At the DFT-PBEsol level, NbPt₂ (space group No. 71) (remark: doubtful) shows a mass density of 17.23 g cm⁻³.

At the DFT-PBE level, NaCl-type SrS shows a Hill-averaged shear modulus GH of 32.37 GPa, a modulus of elasticity (Hill average) of 79.48 GPa, a stiffness matrix element C11 of 108.2 GPa, a stiffness matrix element C12 of 18.85 GPa, a stiffness matrix element C44 of 26.04 GPa and a Γ-point frequency of the computational cell's topmost phonon branch of 211.1 cm⁻¹.

According to DFT-PBE, TiAgIr₂ (space group No. 123) (lattice parameters set to TiAgAl₂ values) has a lowest optical phonon frequency at Γ (imaginary shown as negative) of -60.81 cm⁻¹.

According to r2SCAN+rVV10, CaTl₃ (space group No. 221) (remark: doubtful: it includes the strain energy of another functional's geometry) has an enthalpy of formation of -0.28 eV per atom.

At the DFT-PBE level, ordered Ta₀.₇₅Nb₀.₂₅C (space group No. 221) shows a V/N of 11.2 Å³/atom.

At the DFT-r2SCAN level, WSi (space group P-6m2) shows a product of resistivity and electron mean free path in the ab plane of 21.12 10⁻¹⁶ Ω m² and a ρλ along the c-axis of 13.90 10⁻¹⁶ Ω m².

At the DFT-HSE06 level, hexagonal diamond Si (space group No. 194) (under uniaxial strain of +1.6% in the [112̄0] direction) shows a theoretical energy gap of 0.73 eV. In the lab, unstrained Si (4-layer polytype, P63/mmc) shows a band gap of 1.2 eV (optical transmission).

At the HSE06@PBE level, hexagonal InGaO3 (space group P63/mmc) (at 6 GPa) shows a theoretical energy gap of 3.40 eV. Experimentally, InGaO3 (β-Ga2O3 type, C2/m) at ambient pressure has a band gap of 3.3 eV (approximate).

According to DFT-PBEsol, CdCuSi (space group P63/mmc) has a bulk modulus K of 90 GPa.

At the DFT-PBEsol level, NaNS₃ (space group No. 167) shows a mass density of 2.416 g cm⁻³, an average nearest-neighbor distance ⟨dNN⟩ of 1.906 Å, a cell parameter a of 6.725 Å and a S-site bond distance averaged over the first neighbor shell of 1.677 Å.

According to DFT-PBEsol, ZrTa2C3 (space group P-3m1) has a V/N of 11.5 Å³/atom.

According to PET-OMAD-S+D3(BJ) (machine-learned potential), zinc-blende ZnSe (space group F-43m) (-2.4% uniaxial strain along [001]) has a V/N of 21.5 Å³/atom. Measurements on unstrained ZnSe (F-43m) find a volume of 22.76 Å³/atom (diffraction).

According to GLLB-SC, wurtzite ZnO (space group No. 186) (under biaxial strain of +1.6% in the (0001) plane, other dimensions fixed) has a directionally averaged hole effective mass (harmonic mean) of 0.625 m0. Measurements on unstrained ZnO (P63mc) find a hole mass of 0.59 m_e (overall value).

At the DFT-PBE level, fergusonite YNbO₄ (remark: doubtful: it includes the strain energy of another functional's geometry) shows an enthalpy of formation of -3.15 eV per atom.

According to PET-OMat-S (machine-learned potential), CsAu (space group Pm-3m) (+1% biaxial strain in the (001) plane, other dimensions held) has a strain energy Es of 0.651 meV atom⁻¹ and a mean biaxial stress (tension positive) of 0.244 GPa.

According to DFT-PBEsol, B19 TiPt (lattice parameters set to MoPt values) has an average nearest-neighbor distance ⟨dNN⟩ of 2.677 Å and a Ti-site bond length averaged over the 12 nearest neighbours of 2.770 Å.